demicheleite-(I) (bismuth sulfide iodide) [Pnma, #62] was studied in r2SCAN+rVV10, where its V/N equals 32 Å³ per atom. Experiment gives it a volume of 29.62 Å³/atom (diffraction).
Within r2SCAN+D4, rhombohedral HgTi(BO₃)₂ [R3̄, #148] (remark: without LO-TO splitting) is found to have an ω_max(Γ) of 1216 cm-1.
Within r2SCAN, tetragonal ScHfN₂ [P4/mmm, #123] is found to have a D_calc of 9.14 g/cm^3, an energy relative to competing phases of -5 meV atom⁻¹, a crystal binding energy relative to isolated atoms of 7.10 eV atom⁻¹ and a density of states at the Fermi level of 0.21 per eV per atom.
trigonal Li₂ThCl₆ [P3̄1m, #162] was studied in r2SCAN+U, where its V/N equals 24 Å³ per atom.
Within HSE06, on the structure from r2SCAN+rVV10, cubic lithium zinc antimonide (LiZnSb) [F4̄3m, #216] is found to have an electronic contribution to the relative permittivity at the HSE06 level of 13.65.
CuScO3 [P63/mmc] was studied in r2SCAN+rVV10, where its D_calc equals 4.87 g/cm^3, its energy relative to competing phases equals 164 meV atom⁻¹, its crystal binding energy relative to isolated atoms equals 5.51 eV atom⁻¹ and its density of states at the Fermi level equals 0.44 per eV per atom.
Within HSE06, cubic K₂MgV₄O₁₂ [P2₁3, #198] is found to have a computed E_g^dir of 3.25 eV.
Within r2SCAN, rhombohedral TlGaO₂ [R32, #155] is found to have a m_h* along the heaviest direction of 1.92 m0, an energy separation to the next band at the valence band maximum of 0.86 eV, a smallest splitting between the lowest and next conduction bands near the conduction band minimum of 1.06 eV and a minimum energy spacing between the highest and second-highest valence bands near the band edge of 0.63 eV.
tetragonal LiSc₄Se₅ [I4/m, #87] was studied in r2SCAN+rVV10, where its computed E_gap equals 0.0 eV.
Pd2CuH3 [Imm2] was studied in r2SCAN, where its energy relative to competing phases equals 57 meV atom⁻¹.
monoclinic AsPO₄ [P2₁, #4] was studied in r2SCAN, of the electrons alone, at long wavelengths, where its refractive index (RI) equals 1.816 and its refractive index anisotropy (Δn) equals 0.246.
trigonal In₃SiTe₂ [P3̄m1, #164] was studied in r2SCAN, from the optical spectrum, where its intraband plasma energy ħω_p equals 5.23 eV.
Nd2TiO2N2 [Cmce] was studied in r2SCAN (remark: without LO-TO splitting), where its ω_max(Γ) equals 853 cm-1.
CsYO2 [P63/mmc] was studied in r2SCAN, where its static k value equals 16.
Within linear response in PBEsol, tetragonal SrNiSb [I4₁md, #109] is found to have an electron-phonon interaction constant λ of 0.26.
Within r2SCAN, tetragonal TlInSe2 [I4/mcm] is found to have a D_calc of 6.86 g/cm^3, an energy relative to competing phases of -41 meV atom⁻¹ and a crystal binding energy relative to isolated atoms of 3.06 eV atom⁻¹. Experiment gives TlInSe2 (I4/mcm) a density of 7.18 g/cm³ (tetragonal, single crystal, 293 K).
NaLi2LaAs2 [P-3m1] was studied in r2SCAN, where its E_f equals -1.1 eV atom⁻¹.
cubic LaAgH₃ [Pm3̄m, #221] was studied in BEEF-vdW, where its net spin moment equals 0.1 μB per atom.
NaCa(BF4)3 [P312] was studied in r2SCAN, where its electronic part of the relative permittivity (ε_el) equals 1.57.
trigonal Li₂SnTe₂ [P3̄m1, #164] was studied in r2SCAN+rVV10, where its net spin moment equals 0.0 μB per atom.
wurtzite gallium(III) antimonide [P6₃mc, #186] was studied in HSE06, where its computed E_g^dir equals 0.74 eV. In experiments on GaSb (P63mc), the band gap is 0.84 eV (nanostructure, monochromated valence EELS onset).
Within PBEsol, hexagonal YRh₆Si₄ [P6̄m2, #187] is found to have an ω_ln of 21.2 meV and a λ⟨ω²⟩ of 157 meV².
tetragonal TbRh₂P₂ [P4/nmm, #129] was studied in a learned potential, Reuss's bound at 300 K, on a structure that the potential relaxed and DFT didn't, where its Reuss bulk modulus at room temperature from a machine-learning interatomic potential equals 171.4 GPa.
Within rev-vdW-DF2, SrPbO2 [P21/m] is found to have a net spin moment of 0.0 μB per atom.
Within r2SCAN, monoclinic CuSnTaS₅ [P2₁/m, #11] is found to have a V/N of 22 Å³ per atom.
tetragonal germanium monophosphide [I4mm, #107] was studied in r2SCAN, where its E_f equals 0.1 eV atom⁻¹. Experiment gives GeP (C2/m) a formation enthalpy of -0.109 eV/atom (298.15 K).
Within HSE06, on the structure from r2SCAN, of the electrons alone, at long wavelengths, BaRe2O8 [I-4] is found to have a refractive index n (HSE06) of 1.637 and a HSE06 birefringence of 0.032.
PbTa2V2O11 [Cm] was studied in DD-r2SCANH with spin-orbit coupling, where its E_g^dir − E_g (DD-r2SCANH) equals 0.05 eV.
Sb2TeSe2 [R3m] was studied in HSE06 with spin-orbit coupling, where its VBM Rashba splitting coefficient calculated with HSE06 equals 2.07 eV Å, its overall single-axis fraction of the CBM spin texture (HSE06) equals 50 %, its HSE06 lowest direct band gap minus fundamental band gap, both including spin–orbit coupling equals 0.00 eV, its overall proportion of VBM spin polarization along one axis from HSE06 equals 50 % and its HSE06 VBM valley splitting equals 0.000 meV.
hexagonal ScIrSn [P6̄2m, #189] was studied in r2SCAN, where its minimum plasma energy over polarizations equals 2.95 eV, its α_sol (flat surface) equals 52 %, its Q_LSP (−ε′/ε″) at 633 nm equals 0.00, its reflectance at 633 nm equals 45 %, its daylight transmittance at a film thickness of 10 nm equals 23 % and its 633 nm reflectivity contrast between light polarizations equals 1 points.
tetragonal ScTi₂Nb₃In₂ [P4/mmm, #123] was studied in r2SCAN+rVV10, where its V/N equals 19 Å³ per atom.
Within r2SCAN+rVV10, rhombohedral SnSb₂Te₃I₂ [R3̄m, #166] is found to have a net spin moment of 0.0 μB per atom.